Computed values

At the SevenNet-0 (machine-learned potential) level, Hf6ZnBi2 (P-62m) shows a formation energy of -0.16 eV per atom.
At the MACE-MPA-0 (machine-learned potential) level, ordered Mg<sub>0.6</sub>Hg<sub>0.4</sub>Se (I-4m2) shows a volume of 28.7 Å³ per atom.
At the HSE06+D3 level, C1 Te2 (P4<sub>2</sub>/mnm) (P = 0.5 GPa) (remark: doubtful) shows a hole mass (harmonic mean over directions) of 0.709 m_e.
According to rev-vdW-DF2, Pt1 Sn2 Ta1 Te8 (P3m1) has a lattice constant a of 4.013 Å, a lattice constant c of 24.81 Å, a density of 7.840 g/cm³ and a mean distance to the nearest neighbour of 2.881 Å.
According to rev-vdW-DF2, Ge1 I3 (R-3) (biaxial ε<sub>∥</sub> = -1.5%, (10-10) plane) has an energy relative to the unstrained cell of 1.171 meV/atom and a mean in-plane stress, positive in tension of -0.293 GPa.
At the DFT-PBEsol level, Cu1 Ge2 Ni5 (R-3m) (remark: without LO-TO splitting) shows a highest zone-center phonon frequency of 260 cm⁻¹.
According to DFT-PBEsol, Bi1 Cl6 Mn1 Rb1 (P312) has a formation energy of -1.29 eV per atom.
According to DFT-PBEsol, Co2 Pt1 (Cmcm) (↑↑↓↓) has a net magnetic moment of 0.00 μB per atom.
According to hybrid DFT (HSE06), anticotunnite Li<sub>2</sub>O (P = 4 GPa) has a volume of 7.2 Å³ per atom. Measurements on Li2O (Fm-3m) at ambient pressure find a volume of 8.22 Å³/atom (diffraction).
At the DFT (r2SCAN) level, Al1 In3 Mn6 Sn2 Zr1 (P-6m2) (ferromagnetic (0001) planes stacked antiferromagnetically) (remark: doubtful: it includes the strain energy of another functional's geometry) shows an energy relative to the ferromagnetic start of 12.40 meV per Mn atom.
At the DD-RSH-CAM level, Cu1 Mg1 Rb1 Te2 (I-4m2) (+2% uniaxial strain parallel to [110]) shows a computed band gap of 3.10 eV.
At the DFT (LDA) level, P1 Pd2 Sn1 Sr1 (I4mm) (biaxially strained by +2.4% in the (001) plane, cell otherwise fixed) shows a density of states within about 0.2 eV of the Fermi level of 0.458 states/eV per atom.
According to DFT (r2SCAN), LaCo2Zn2 (I4/mmm) (on the lattice of LaPt2Zn2) has an elastic constant C44 of -2.60 GPa and a largest spin moment on one atom of 1.774 μB.
According to DFT (r2SCAN), Al5 In1 P6 (C222) (biaxial ε<sub>∥</sub> = -0.75%, (001) plane) has a longest distance from P to its first shell of neighbours of 2.519 Å and a strain normal to the (001) plane of 0.751 %.
According to DFT (LDA), Co1 Pd2 Pt2 (I4/mmm) (P = 10 GPa) has a density of states within about 0.2 eV of the Fermi level of 1.290 states/eV per atom, a spin polarisation near the Fermi level of -9.52 % and a largest spin moment on one atom of 1.923 μB.
At the hybrid DFT (HSE06) level, Ag1 Ge2 P3 (Imm2) shows a formation energy of -0.01 eV per atom.